compound & space group & system & method & remark & result & lab value \\
\hline
marcasite-type OsSb$_{2}$ & - & -1% [100] uniaxial strain & GGA-PBEsol & without LO-TO splitting & highest zone-center phonon 236 cm⁻¹ & - \\
trigonal NbTaC & P3m1 & biaxially strained by +3% in the (11$\bar{2}$0) plane & GGA-PBEsol & - & lattice constant a 3.158 Å; lattice constant c 5.082 Å; density 11.08 g/cm³; mean distance to the nearest neighbour 2.182 Å; shortest distance from Ta to its first shell of neighbours 2.178 Å; longest distance from Ta to its first shell of neighbours 2.226 Å & - \\
rhombohedral InZnScO$_{4}$ & R3m & under biaxial strain of +3% in the (0001) plane, other dimensions fixed & GGA-PBEsol & - & mean distance to the nearest neighbour 2.069 Å; shortest distance from Zn to its first shell of neighbours 1.993 Å; longest distance from Zn to its first shell of neighbours 2.089 Å & - \\
monoclinic TiHfC$_{2}$ & C2/m & biaxially strained by +3.6% in the (100) plane & GGA-PBE & - & density of states within about 0.2 eV of the Fermi level 0.157 states/eV per atom & - \\
Cs$_{2}$AgAsBr$_{6}$ & P4/mmm & - & PET-MAD-S 1.6 (machine-learned potential) & - & elastic constant C44 9.59 GPa & - \\
In2SbAs & P-4m2 & - & GGA-PBE & - & density 5.399 g/cm³; mean distance to the nearest neighbour 2.743 Å; lattice constant a 4.526 Å; lattice constant c 6.400 Å; mean distance from the Sb site to its 4 nearest neighbours 2.833 Å & - \\
cubic HgPtSi & F$\bar{4}$3m & - & rVV10 & - & density of states within about 0.2 eV of the Fermi level 0.472 states/eV per atom; mean Fermi velocity 8.326 10⁵ m/s & - \\
rhombohedral Sn$_{2}$CuAgNi$_{4}$ & R$\bar{3}$m & +2.4% [1$\bar{1}$00] uniaxial strain & LDA & - & density of states within about 0.2 eV of the Fermi level 0.589 states/eV per atom & - \\
tetragonal Al$_{2}$InAsSb$_{2}$ & I$\bar{4}$m2 & - & PET-MAD-S 1.6 (machine-learned potential) & - & formation energy -0.32 eV per atom & - \\
rutile-type SiO$_{2}$ & - & - & GGA-PBE & - & formation energy -2.62 eV per atom & formation enthalpy -874.4 kJ/mol (stishovite, 298 K) \\
CoB & Pnma & +1% uniaxial strain along [100] & GGA-PBE & doubtful & density of states within about 0.2 eV of the Fermi level 0.201 states/eV per atom & - \\
trigonal NiCoAs$_{2}$ & P$\bar{3}$m1 & uniaxial strain ∥ [11$\bar{2}$0]: -2.4%, transverse dimensions constant & GGA-PBE & without LO-TO splitting & highest zone-center phonon 291 cm⁻¹ & - \\
orthorhombic Ga$_{3}$As$_{2}$Sb & Imm2 & biaxially strained by -2% in the (100) plane & HSE06@PBE & - & theoretical band gap 0.91 eV & - \\
hexagonal ordered W$_{0.5}$Mo$_{0.5}$PBr & P-6m2, hexagonal & - & rev-vdW-DF2 & - & formation energy -0.05 eV per atom & - \\
tetragonal ZnCoCs$_{6}$Cl$_{10}$ & I$\bar{4}$2m & - & PET-OMat-S (machine-learned potential) & - & volume 36.6 Å³ per atom & - \\
tetragonal NbBiSn$_{2}$O$_{6}$ & P4/mmm & - & MACE-MPA-0 (machine-learned potential) & - & volume 15.5 Å³ per atom & - \\
orthorhombic Mn$_{2}$K$_{3}$O$_{4}$ & Fddd & - & PBE+U & - & largest spin moment on one atom 4.300 μB & - \\
orthorhombic AlGa$_{2}$N$_{3}$ & Imm2 & - & GGA-PBEsol & - & density 5.215 g/cm³; mean distance to the nearest neighbour 1.909 Å; lattice constant a 3.153 Å; lattice constant b 9.456 Å; lattice constant c 4.452 Å; mean distance from the Ga site to its 4 nearest neighbours 1.948 Å & - \\
GaInSb2 & P3m1 & - & GGA-PBEsol & - & volume 31.6 Å³ per atom & - \\
orthorhombic Ti$_{2}$SrBaO$_{6}$ & Amm2 & +1.5% [001] uniaxial strain & GGA-PBE & doubtful & hole mass (harmonic mean over directions) 1.259 m_e & - \\
L12 Pd$_{3}$Ti & - & - & GGA-PBEsol & - & density 10.55 g/cm³; mean distance to the nearest neighbour 2.734 Å; lattice constant a 3.866 Å; mean distance from the Pd site to its 12 nearest neighbours 2.734 Å & a = 3.82 Å (diffraction) \\
tetragonal Ga$_{8}$Co$_{4}$Y & I4/mmm & - & GGA-PBE & - & magnetic moment 0.00 μB per atom & - \\
orthorhombic W$_{2}$Se$_{3}$Te & Imm2 & under biaxial strain of -1.5% in the (010) plane, other dimensions fixed & PBE+D3(BJ) & doubtful & electron effective mass 0.40 electron masses & - \\
trigonal VMnCS & P3m1 & biaxially strained by -1.2% in the (0001) plane & GGA-PBEsol & - & lattice constant a 2.891 Å; lattice constant c 11.39 Å; density 6.043 g/cm³; mean distance to the nearest neighbour 2.125 Å; shortest distance from C to its first shell of neighbours 2.005 Å; longest distance from C to its first shell of neighbours 2.113 Å & - \\
trigonal ZnCdS$_{2}$ & P3m1 & - & B3LYP & - & theoretical smallest direct gap 2.749 eV & - \\
hexagonal Al$_{2}$SeS & P$\bar{6}$m2 & biaxially strained by +1.6% in the (0001) plane & PBE+D3(BJ) & - & lowest optical phonon at the zone centre (negative if imaginary) 25.92 cm⁻¹; mean electronic relative permittivity 6.261 & - \\
wurtzite SiGe & - & biaxially strained by +3.6% in the (0001) plane & vdW-DF-cx & - & lowest optical phonon at the zone centre (negative if imaginary) 64.53 cm⁻¹ & - \\
Ni & - & - & optB86b-vdW & - & bulk modulus 210 GPa & bulk modulus 180 GPa (fcc, approximate value) \\
rhombohedral Al$_{2}$Zr$_{5}$C$_{3}$ & R$\bar{3}$m & - & GGA-PBEsol & - & formation energy -0.77 eV per atom & - \\
NaBi & P4/mmm & - & r²SCAN & without LO-TO splitting & highest zone-center phonon 160 cm⁻¹ & - \\
AlSb & - & biaxially strained by +3% in the (110) plane & GW (G0W0 from PBE) & - & theoretical band gap 1.31 eV & unstrained AlSb (zincblende, F-43m): band gap 1.58 eV (300 K) \\
rhombohedral MgHgSeTe & R3m & - & WC & - & theoretical smallest direct gap 0.204 eV & - \\